First-principles data

compound; space group; system; theory; cell volume per atom [Å³ per atom]; experiment
Ti2SnBa3O9; P4/mmm; -; WC; 13.2; -
Hf2Rh; I4/mcm; +2% biaxial strain in the (100) plane; r²SCAN; 19.6; -
Heusler SnAg2Li; -; -; SevenNet-l3i5 (machine-learned potential); 18.8; volume 17.90 Å³/atom (293 K, diffraction)
thortveitite-type cadmium pyrovanadate; -; -1.2% biaxial strain parallel to (001); PET-MAD-S 1.6 (machine-learned potential); 13.9; unstrained Cd2V2O7 (P-1): volume 12.79 Å³/atom (296 K, diffraction)
ZrGe; Fm-3m; -; LDA; 19.3; -
ordered InP0.4As0.6; R3m; -; PET-OMat-S (machine-learned potential); 28.3; -
RbTaO3 (rubidium tantalate); Amm2; -; MACE-MPA-0 (machine-learned potential); 13.8; RbTaO3 (C2/m): volume 16.53 Å³/atom (diffraction)
ordered NiGe0.125Si0.875; Pm; +1.2% strain applied along the [001] axis; PBE; 12.5; -
PbSiCSe; R3m; at a pressure of 2 GPa; r²SCAN; 22.7; -
ordered InP0.5Sb0.5; R3m; at a pressure of 1 GPa; PET-MAD-S 1.6 (machine-learned potential); 29.6; -
galena (PbS); Fm-3m; -; rSCAN; 26.5; volume 25.98 Å³/atom (200 K, diffraction)
SnTiSr2O6; P4/mmm; -; MACE-MPA-0 (machine-learned potential); 13.0; -